{"formula": "berlinite-type GaPO₄", "xc": "SevenNet-l3i5 (machine-learned potential)", "cell volume per atom [A^3/atom]": 13.6, "measured": "volume 12.74 Å³/atom (293 K, diffraction)"}
{"formula": "LuScMn2O6", "sg": "P-3m1", "xc": "DFT-r2SCAN", "calculated electronic band gap [eV]": 0.00}
{"formula": "Si4 Ti1 W2 Zr1", "sg": "No. 25", "case": "under biaxial strain of +1% in the (100) plane", "xc": "DFT (LDA)", "average DOS within approximately ±0.2 eV of the Fermi level [states/eV per atom]": 0.431, "ΔE vs. the undeformed cell [meV/atom]": 3.162, "mean in-plane stress σ∥ (positive = tensile) [GPa]": 3.227}
{"formula": "Ge1 In1 Sb1 Te4", "sg": "No. 119", "xc": "PET-OMat-S (machine-learned potential)", "E_f [eV per atom]": -0.06}
{"formula": "ordered W₀.₈₇₅Mo₀.₁₂₅", "sg": "No. 12", "xc": "DFT-PBE", "cell length a [angstrom]": 5.511, "cell length b [angstrom]": 18.02, "unit cell dimension c [angstrom]": 2.756, "mass density [g cm⁻³]": 17.80, "mean nearest-neighbour (NN) spacing [angstrom]": 2.754, "∠(a, c) of the conventional cell [°]": 109.5}
{"formula": "ZrWGa6", "sg": "C2/m", "case": "+2% biaxial strain in the (010) plane", "xc": "DFT-PBE", "longest W bond length in the first coordination shell [angstrom]": 2.994, "(010) out-of-plane strain [%]": -1.548}
{"formula": "ordered In₀.₅Ga₀.₅Se", "sg": "No. 186", "xc": "PET-OMAD-S+D3(BJ) (machine-learned potential)", "B0 [GPa]": 35}
{"formula": "ordered Sn₀.₅Ge₀.₅O", "sg": "No. 8", "xc": "rev-vdW-DF2", "cell length a [angstrom]": 4.949, "cell length b [angstrom]": 4.592, "unit cell dimension c [angstrom]": 11.67, "mass density [g cm⁻³]": 5.598, "mean nearest-neighbour (NN) spacing [angstrom]": 2.055, "∠(a, c) of the conventional cell [°]": 91.49}
{"formula": "In3Ga2Al3N8", "sg": "P3m1", "case": "-2.4% uniaxial strain along [11-20]", "xc": "DFT-PBE", "average transverse strain [%]": 0.596}
{"formula": "Se1 Te1 W1", "case": "two-dimensional structure, uniaxial strain of +1% parallel to the shortest primitive vector", "xc": "DFT-r2SCAN", "IP [eV]": 5.01}
{"formula": "Ruddlesden–Popper Li₂SrNb₂O₇", "sg": "No. 63", "case": "under biaxial strain of +1.5% in the (001) plane", "xc": "DFT-PBE", "cell volume per atom [A^3/atom]": 12.3, "measured": "unstrained Li2SrNb2O7 (Cmcm): volume 11.74 Å³/atom (diffraction)"}
{"formula": "TiTaAl2", "sg": "P4/mmm", "xc": "BLYP", "remark": "doubtful", "average electron speed at the Fermi level [10⁵ m/s]": 3.817}